When TeO₂ in #43 is calculated with AM05, the calculated direct band gap is 3.921 eV. Experimentally, TeO2 (alpha-TeO2 (paratellurite), P41212) has a smallest direct gap of 3.79 eV (powder, diffuse reflectance spectroscopy).

When InRhBr₆ in #5 is calculated with N12, the calculated direct band gap is 1.692 eV.

We ran LDA on Ga₄Mn in #229 (P = 2 GPa) and found that its net spin moment is 0.00 μ_B/atom.

When Sr2Ni2In5Sn in C2 is calculated with HSEsol, the mean atomic volume is 23.5 Å³/atom.

We ran PBEsol+D3 on hexagonal CdSe (under biaxial strain of +2% in the (10-10) plane) and found that its elastic strain energy is 4.339 meV per atom and its average of the two in-plane principal stresses (tension taken as positive) is 1.347 GPa.

When MoGeSi in #107 is calculated with MACE-MPA-0 (machine-learned potential), the G_H is 143.7 GPa, the Hill Young's modulus E_H is 344.1 GPa, the Poisson's ratio (Hill) is 0.197, the longitudinal sound velocity v_l (polycrystalline) is 7.119 km/s, the transverse elastic wave velocity in the polycrystal is 4.372 km/s and the Debye temperature Θ_D from the average sound velocity is 589.4 K.

We ran r2SCAN+rVV10 on GeSb₄Se₇ in #164 ([1-100]–[0001] shear strain: +3%) (remark: without LO-TO splitting) and found that its maximum zone-center phonon frequency (no LO-TO splitting) is 212 cm^-1.

We ran HISS on SnScMg₂ in #123 and found that its elastic stiffness constant C13 is 27.12 GPa, its elastic stiffness constant C33 is 113.3 GPa, its elastic stiffness constant C44 is 54.15 GPa, its Poisson's ratio (Hill) is 0.188, its longitudinal sound velocity v_l (polycrystalline) is 5.578 km/s and its transverse elastic wave velocity in the polycrystal is 3.457 km/s.